Computed values

Calculations on TaNbC2 (P-6m2) with SevenNet-0 (machine-learned potential) yield a bulk modulus of 239 GPa. Calculations on Hf6C5 (C2/m) (+0.8% biaxial strain in the (001) plane) with PBEsol yield a longest distance from Hf to its first shell of neighbours of 2.347 Å and a strain normal to the (001) plane of -0.424 %. Calculations on tetragonal RuCo2NiSi8 (P4/mmm, tetragonal) with SCAN yield a calculated band gap of 0.00 eV. Calculations on orthorhombic titanium orthosilicate (TiSiO4) (Pmma, orthorhombic) (ε_biax = +2.25% in the (001) plane, all other strains zero) with PBE (remark: doubtful) yield a hole mass (harmonic mean over directions) of 1.373 m_e. With PBEsol, we obtain for Heusler CrFe2Al a volume of 11.0 Å³ per atom. With PBE, we obtain for monoclinic Na2InCrO4 (C2/m, monoclinic) (biaxially strained by -1.5% in the (001) plane) a net magnetic moment of 0.38 μB per atom. As measured, unstrained RbBr (rocksalt, Fm-3m) has a band gap of 7.4 eV. With PBE0@PBE, we obtain for rock-salt rubidium bromide (Fm-3m, cubic) (biaxially strained by +3% in the (110) plane) a calculated band gap of 5.92 eV. Experimentally, Ag (Fm-3m) has a shear modulus of 30.3 GPa (293 K, isotropic aggregate) and a Young's modulus of 75.8 GPa (298 K). Calculations on hcp Ag (P63/mmc) with PBE yield a density of states within about 0.2 eV of the Fermi level of 0.293 states/eV per atom, a mean Fermi velocity of 12.65 10⁵ m/s, a shear modulus (Hill average) of 27.84 GPa, a Young's modulus (Hill average) of 75.69 GPa, an elastic constant C11 of 126.6 GPa and an elastic constant C12 of 77.16 GPa. Calculations on rhombohedral Pb2ZrSnO6 (R3m, rhombohedral) (biaxially strained by +0.8% in the (0001) plane) with LDA yield a lattice constant a of 5.821 Å, a lattice constant c of 14.26 Å, a density of 8.578 g/cm³, a mean distance to the nearest neighbour of 2.109 Å, a shortest distance from Pb to its first shell of neighbours of 2.426 Å and a longest distance from Pb to its first shell of neighbours of 2.458 Å. Calculations on tetragonal Mg4SSeTe2 (P-42m, tetragonal) with SCAN yield a volume of 28.5 Å³ per atom. Calculations on a sheet of MoTe2 with PBE yield a mean in-plane Young's modulus of the sheet of 78.53 N/m. Calculations on trigonal Ga2AlAs3 (P3m1, trigonal) with GFN1-xTB (tight binding) yield a volume of 23.2 Å³ per atom. With PBEsol, we obtain for Mo2Si5C7 (R3m) (at 4 GPa) a volume of 10.8 Å³ per atom. Calculations on rhombohedral ErTlTe2 (R-3m, rhombohedral) with PBEsol yield a volume of 32.5 Å³ per atom. Calculations on monoclinic scandium aluminate (ScAlO3) (Cm, monoclinic) (-2.4% strain along the [100] axis, no transverse cell relaxation) with PBEsol (remark: doubtful) yield a mean electron effective mass of 1.60 electron masses. Calculations on cubic MnZn (Pm-3m, cubic) with PBEsol (remark: doubtful) yield a shear modulus (Hill average) of 46.22 GPa, a Young's modulus (Hill average) of 124.4 GPa, an elastic constant C11 of 143.4 GPa and a Poisson's ratio (Hill average) of 0.345. With LDA, we obtain for monoclinic Fe2GaAs (P21, monoclinic) (biaxially strained by +1% in the (001) plane) a longest distance from Ga to its first shell of neighbours of 2.868 Å and a strain normal to the (001) plane of -0.955 %. Calculations on cubic LuIn3 (Pm-3m, cubic) with PBE (remark: doubtful) yield a mean Fermi velocity of 7.764 10⁵ m/s. With PBEsol, we obtain for trigonal Ga2NSb (P3m1, trigonal) a density of 6.095 g/cm³, a mean distance to the nearest neighbour of 2.151 Å, a lattice constant a of 3.593 Å, a lattice constant c of 6.708 Å and a mean distance from the Sb site to its 4 nearest neighbours of 2.636 Å. With r2SCAN, we obtain for monoclinic ordered Ge0.75Si0.25 (C2/m, monoclinic) (remark: without LO-TO splitting) a highest zone-center phonon frequency of 458 cm⁻¹. Calculations on rhombohedral ordered In0.8Ga0.2Sb (R3m, rhombohedral) (under uniaxial strain of -0.5% in the [11-20] direction) with PBE (remark: doubtful: the k-mesh, or the interpolation on it, may be too coarse) yield a density of states within about 0.2 eV of the Fermi level of 0.030 states/eV per atom. As measured, SiO2 (C2221) has a volume of 15.08 Å³/atom (diffraction). With revPBE, we obtain for orthorhombic tridymite (silica) (C2221, orthorhombic) a volume of 14.8 Å³ per atom. Calculations on orthorhombic ordered Hf0.75Zr0.25O2 (Pmm2, orthorhombic) (biaxially strained by +1.5% in the (010) plane) with PBEsol yield a calculated band gap of 4.36 eV. With MACE-MPA-0 (machine-learned potential), we obtain for hexagonal CoAgCu2 (P6/mmm, hexagonal) a shear modulus (Hill average) of 34.37 GPa, a Young's modulus (Hill average) of 91.24 GPa, an elastic constant C11 of 158.4 GPa, an elastic constant C12 of 87.93 GPa, an elastic constant C13 of 44.76 GPa and an elastic constant C33 of 134.4 GPa. With bond-order (force field), we obtain for wurtzite cadmium selenide (biaxially strained by -2.4% in the (0001) plane) (remark: without LO-TO splitting) a highest zone-center phonon frequency of 237 cm⁻¹. Calculations on monoclinic Cu2GeO2 (C2/c, monoclinic) with r2SCAN (remark: doubtful) yield a hole mass (harmonic mean over directions) of 1.417 m_e. Calculations on trigonal SrBi2O6 (P-31m, trigonal) with MACE-MPA-0 (machine-learned potential) yield a lowest optical phonon at the zone centre (negative if imaginary) of 79.52 cm⁻¹. Calculations on orthorhombic molybdenum monocarbide (MoC) (Cmcm, orthorhombic) (cell parameters taken from MoB) with r2SCAN yield a density of states within about 0.2 eV of the Fermi level of 0.444 states/eV per atom and a mean Fermi velocity of 5.676 10⁵ m/s. Calculations on trigonal Ta2CoCuSn2 (P3m1, trigonal) (cell parameters taken from Hf2CoCuSn2) with PBE yield a calculated band gap of 0.00 eV. Calculations on hexagonal NbMoSe4 (P-6m2, hexagonal) with GFN1-xTB (tight binding) yield a volume of 18.8 Å³ per atom. With PBE, we obtain for cubic BiSn (Fm-3m, cubic) (under uniaxial strain of +1% in the [110] direction) a volume of 32.4 Å³ per atom. With rSCAN, we obtain for a nanosheet of TiSnS2Se2 (remark: doubtful: it includes the strain energy of another functional's geometry) a formation energy of -0.84 eV per atom.